Simulation summary

## AlSiCN [Pmn21]
r2SCAN results
max. principal κ<sub>L</sub> (300 K, BTE, r2SCAN): 295.01 W m⁻¹ K⁻¹

## monoclinic magnesium wolframate
r2SCANh results
calculated min. direct gap: 4.77 eV
calculated electronic band gap E<sub>g</sub> with SOC included: 4.69 eV
theoretical density: 6.95 g/cm³
decomposition energy ΔE<sub>d</sub> (compound minus competing phases): -101 meV/atom
lab value: band gap = 4.06 eV (wolframite, monoclinic), optical gap = 4.17 eV (at an unstated temperature, by ultraviolet–visible spectroscopy, on a sample made by solid-state reaction), density = 6.89 g/cm³

## spinel zinc cobaltite, temperature: 300
Boltzmann equation in PBEsol results
directionally averaged lattice thermal conductivity κ<sub>l</sub> at 300 K from the phonon BTE with PBEsol force constants: 49.94 W m⁻¹ K⁻¹
lowest directional κ<sub>L</sub> at 300 K from the PBEsol phonon Boltzmann transport equation: 49.94 W m⁻¹ K⁻¹
κ<sub>L</sub>,max/κ<sub>L</sub>,min at 300 K from the PBEsol phonon BTE: 1.00
mean relative phonon linewidth at 300 K (BTE, PBEsol): 0.35 %
relative contribution of phonon coherences to the lattice thermal conductivity at 300 K (BTE, PBEsol): 1.23 %

## Er<sub>2</sub>CTe [R-3m], temperature: 300
r2SCAN+rVV10 results
four-phonon scattering rate of heat-carrying phonons normalized to their total rate at 300 K (Boltzmann equation, r2SCAN functional): 11.3 %
mean free path above which phonons carry half of the heat at 300 K (Boltzmann transport, r²SCAN): 20.7 nm
Δκ<sub>L</sub>/κ<sub>L</sub> from natural to isotopically pure composition (r2SCAN+vdW, 300 K): 5.13 %